{"formula": "GaBr2O4(ClO2)", "sg": "P21", "xc": "GW (G0W0@r²SCAN)", "calculated bandgap energy [eV]": 5.09}
{"formula": "ullmannite-type IrSbSe", "sg": "P213", "xc": "r2SCAN", "calculated bandgap energy [eV]": 1.48}
{"formula": "BaCa(CO3)2", "sg": "R-3", "xc": "DD-r²SCANH with spin-orbit coupling", "calculated bandgap energy [eV]": 8.93}
{"formula": "BaCuScS3", "sg": "Cmcm", "xc": "an optimally tuned hybrid with spin-orbit coupling", "calculated bandgap energy [eV]": 2.20, "lab value": "band gap = 2.06 eV (powder, diffuse reflection spectroscopy)"}
{"formula": "ScSI", "sg": "Pmmn", "xc": "HSE06", "calculated bandgap energy [eV]": 2.69}
{"formula": "Cs3Tl3As2", "sg": "R-3m", "xc": "r²SCAN+rVV10", "calculated bandgap energy [eV]": 0.00}
{"formula": "YAgPo2", "sg": "P3m1", "xc": "HSE06", "calculated bandgap energy [eV]": 1.29}
{"formula": "MgAuScS3", "sg": "P3m1", "xc": "HSE06", "calculated bandgap energy [eV]": 2.59}
{"formula": "PbICl", "sg": "P4/nmm", "xc": "rev-vdW-DF2", "calculated bandgap energy [eV]": 2.55}
{"formula": "Be(NH2)2", "sg": "Ibam", "xc": "HSE06", "calculated bandgap energy [eV]": 4.73}
{"formula": "cubic CsCaI3", "xc": "HSE06", "calculated bandgap energy [eV]": 4.79}
{"formula": "SrC4O4", "sg": "I4/mcm", "xc": "DD-r²SCANH with spin-orbit coupling", "calculated bandgap energy [eV]": 5.46}
{"formula": "RhBe3Zn2", "sg": "R3m", "case": "spin-restricted", "xc": "r2SCAN", "calculated bandgap energy [eV]": 0.00}
{"formula": "LaBiAl2O6", "sg": "R3", "xc": "HSE06", "calculated bandgap energy [eV]": 4.69}
{"formula": "KCdSb", "sg": "P213", "xc": "HSE06", "calculated bandgap energy [eV]": 1.22}
{"formula": "BaGeTeO6", "sg": "P312", "xc": "DD-r²SCANH with spin-orbit coupling", "calculated bandgap energy [eV]": 6.67}